Simulation summary

* MnFe2PdNi2, (110)-oriented slab, about 7 Å thick, with Pt for the outermost Mn: r2SCAN meta-GGA DOS near EF (about ±0.2 eV) 0.698 states/eV per atom, spin polarization near EF -57.58 %, largest atomic spin magnetic moment 3.983 μ_B
* Nb10Si7 (space group P-31m), neutral Nb vacancy (site 2 of 3), 34-atom cell: r2SCAN meta-GGA (remark: doubtful: the average over energy may be far from the value at the Fermi level itself, and can even change the other way) DOS near EF (about ±0.4 eV) 0.474 states/eV per atom
* RhGa4(001) slab (space group P-42_1c, No. 114), 6.5 Å film: optB88-vdW WF 4.51 eV
* SrFeRuO6 (space group P312, No. 149): PET-OMat-S (machine-learned potential) volume per atom 14.0 Å^3/atom
* CaAuBiSe3(010) slab (space group P2_1/m, No. 11), 6.0 Å film: HLE17 electron affinity (EA) 4.06 eV
* W3Ir (space group Pm-3n, No. 223): optB88-vdW volume per atom 15.9 Å^3/atom
* In2Al6P5As3 (space group P3m1, No. 156), V_P^{0} center (site 3 of 5), 48-atom cell: r2SCAN meta-GGA average outward movement of the atoms coordinating the defect site -0.267 angstrom, maximum host-atom displacement Δr_max 0.381 angstrom
* InGaS3 (space group P6_1, No. 169), P_S center (site 2 of 3), 1 in 18: r2SCAN+D4 net magnetic moment of the simulation cell (spin only) 1 μ_B, largest atomic spin magnetic moment 0.434 μ_B
* Ga2S3 (gallium(III) sulfide) (space group I4_1md, No. 109): DFT (PBEsol) B0 30 GPa; vs experiment: Ga2S3 (Cc): bulk modulus = 49 GPa (powder, high-pressure X-ray diffraction data of Lai et al.)
* half-Heusler TiRhSb (space group F-43m), (110) surface, 10.7 Å film: HSE06 hybrid DFT valence band maximum below the vacuum level 4.54 eV
* Ta2Ru3(110) slab (space group I4/mmm, No. 139), 4.5 Å film: DFT (PBEsol) WF 4.48 eV
* MgCdZn2O4(100) slab (space group I-4m2, No. 119), 8.8 Å film: r2SCAN meta-GGA E_surf 0.71 J m-2